First-principles data

- AgGaSeS in P-4m2, 2 + 2 superlattice: SevenNet-0+D3(BJ) (machine-learned potential) cell volume per atom 23 Å³/atom
- CuAl2-type Ta$_2$Ni: PET-OMat-S (machine-learned potential) E$_{form}$ -0.2 eV per atom
- B2 RhIn: MACE-MPA-0 (machine-learned potential) E$_{form}$ -0.4 eV per atom
- Au$_3$GaSe$_4$ in I$\bar{4}$2m, #121: DFT (PBEsol) N(E) within ~0.4 eV of E$_F$ 0.488 states/eV per atom
- V2Cr2GaSnC2 in P3m1, 1 + 1 superlattice: MS-B86bl N(E) within ~0.4 eV of E$_F$ 0.607 states/eV per atom, spin polarization near the Fermi level 2.42 %, largest local spin magnetic moment μ$_{spin}$ 2.167 μ_B
- MnNiAl$_2$ in P4/mmm, #123: DFT-LDA magnetic moment per atom 0.5 μB per atom; vs measured: Ni0.5Mn0.5Al (alloy, Pm-3m): saturation moment per atom 0.385 μB (4 K, vibrating sample magnetometry)
- TiTaMo$_4$ in F$\bar{4}$3m, #216: r²SCAN+rVV10 (remark: doubtful: it includes the strain energy of another functional's geometry) E$_{form}$ 0.0 eV per atom
- YBiIn$_2$O$_6$ in P$\bar{6}$m2, #187, superlattice with 2/2 periodicity: r2SCAN meta-GGA cell volume per atom 15 Å³/atom